{"formula": "SnSi₅", "sg": "I-4m2", "xc": "QSGW", "calculated smallest valence-to-conduction band gap at the same k-point [eV]": 0.992}
{"formula": "MgSc2GeO6", "sg": "P-3m1", "case": "+0.8% biaxial strain in the (0001) plane", "xc": "M05-2X", "calculated smallest valence-to-conduction band gap at the same k-point [eV]": 3.727}
{"formula": "ScPO₄", "sg": "P2/c", "xc": "DFT (LDA)", "calculated smallest valence-to-conduction band gap at the same k-point [eV]": 3.678}
{"formula": "BeO", "sg": "P63/m", "xc": "DFT (r2SCAN)", "calculated smallest valence-to-conduction band gap at the same k-point [eV]": 7.103, "observed": "BeO (P63mc): band gap 10.5 eV (300 K, average over anisotropy)"}
{"formula": "Al₂O₃", "sg": "R-3", "xc": "DD-r2SCANH", "calculated smallest valence-to-conduction band gap at the same k-point [eV]": 10.04, "observed": "Al2O3 (R-3c): band gap 8.8 eV"}
{"formula": "SrGeAs2O8", "sg": "C2/m", "xc": "hybrid DFT (HSE06)", "calculated smallest valence-to-conduction band gap at the same k-point [eV]": 5.093}
{"formula": "ordered In₀.₅Al₀.₅P", "sg": "P-4m2", "case": "(100) plane strained biaxially by +1.5%", "xc": "hybrid DFT (HSE06)", "calculated smallest valence-to-conduction band gap at the same k-point [eV]": 2.031, "observed": "In0.5Al0.5P (zincblende random alloy, F-43m): smallest direct gap 2.6 eV (film, low-temperature optical absorption)"}
{"formula": "ordered Sn₀.₁Ge₀.₉", "sg": "Cm", "xc": "r2SCAN+rVV10", "remark": "doubtful: the gap is so narrow that the bands may be crossed or inverted", "calculated smallest valence-to-conduction band gap at the same k-point [eV]": 0.116, "observed": "Sn0.1Ge0.9 (alloy, Fd-3m): smallest direct gap 0.53 eV (film, 59 nm, 82 K, photovoltage spectroscopy)"}
{"formula": "Cd₄Hg₂S₃TeSe₂", "sg": "Cm", "xc": "HISS", "calculated smallest valence-to-conduction band gap at the same k-point [eV]": 1.064}
{"formula": "RbK₄AuP₂", "sg": "R-3m", "xc": "HISS", "calculated smallest valence-to-conduction band gap at the same k-point [eV]": 2.197}
{"formula": "ordered Mg₀.₂₅Zn₀.₇₅O", "sg": "Pmm2", "xc": "hybrid DFT (HSE06)", "calculated smallest valence-to-conduction band gap at the same k-point [eV]": 2.951, "observed": "Mg0.25Zn0.75O (alloy, P63mc): band gap 3.83 eV (film, optical absorption)"}
{"formula": "SnHf2S2Se4", "sg": "C2", "xc": "B1WC", "calculated smallest valence-to-conduction band gap at the same k-point [eV]": 1.319}
{"formula": "ZnS", "sg": "P3m1", "xc": "DD-r2SCANH", "remark": "doubtful: the k-mesh, or the interpolation on it, may be too coarse", "calculated smallest valence-to-conduction band gap at the same k-point [eV]": 3.839, "observed": "ZnS (zincblende, F-43m): band gap 3.8 eV (direct)"}
{"formula": "Ba₃SrCd₂S₆", "sg": "Cm", "xc": "DFT-PBEsol", "calculated smallest valence-to-conduction band gap at the same k-point [eV]": 2.128}
{"formula": "YHBr2", "sg": "P63/mmc", "xc": "rVV10", "calculated smallest valence-to-conduction band gap at the same k-point [eV]": 3.472}
{"formula": "BaS₃", "sg": "Aea2", "case": "[010] axis strained by +2.4%, remaining dimensions unchanged", "xc": "GLLB-SC", "calculated smallest valence-to-conduction band gap at the same k-point [eV]": 2.462, "observed": "BaS3 (P-421m): optical gap 2.6 eV (give or take 0.1, at room temperature, from a Tauc plot of transmittance, on a polycrystalline film)"}
{"formula": "CsAlSe₃", "sg": "Cc", "case": "(001) plane strained biaxially by -0.8%", "xc": "B3LYP", "calculated smallest valence-to-conduction band gap at the same k-point [eV]": 3.161}
{"formula": "Ga₂AlP₂As", "sg": "Cm", "case": "+0.8% axial strain in the [100] direction", "xc": "r2SCAN+rVV10", "calculated smallest valence-to-conduction band gap at the same k-point [eV]": 1.728}
{"formula": "Al₄NSb₃", "sg": "I-42m", "case": "+4.5% axial strain in the [110] direction", "xc": "hybrid DFT (HSE06)", "calculated smallest valence-to-conduction band gap at the same k-point [eV]": 0.765, "total energy per atom referenced to zero strain [meV atom⁻¹]": 13.96, "uniaxial stress (+ tensile, − compressive) [GPa]": 4.246}
{"formula": "In2ZrCl6", "sg": "P-3m1", "xc": "DFT (LDA)", "calculated smallest valence-to-conduction band gap at the same k-point [eV]": 2.605}
{"formula": "Na₃Ba₂CaP₂As", "sg": "Amm2", "xc": "HISS", "calculated smallest valence-to-conduction band gap at the same k-point [eV]": 2.140}
{"formula": "ordered Hg₀.₅Zn₀.₅Te", "sg": "P-4m2", "case": "(001) plane strained biaxially by +1.5%", "xc": "DFT-PBEsol", "remark": "doubtful: the gap is so narrow that the bands may be crossed or inverted", "calculated smallest valence-to-conduction band gap at the same k-point [eV]": 0.065}
{"formula": "AgAlSe₂", "sg": "P-4m2", "case": "(001) plane strained biaxially by -1.5%", "xc": "r2SCAN+SOC", "calculated smallest valence-to-conduction band gap at the same k-point [eV]": 1.303, "observed": "unstrained AgAlSe2 (chalcopyrite, I-42d): band gap 2.55 eV"}
{"formula": "GaTe", "sg": "Fmm2", "xc": "HSE06+D3(BJ)", "calculated smallest valence-to-conduction band gap at the same k-point [eV]": 1.507, "observed": "GaTe (P63/mmc): smallest direct gap 1.45 eV (film, optical transmission)"}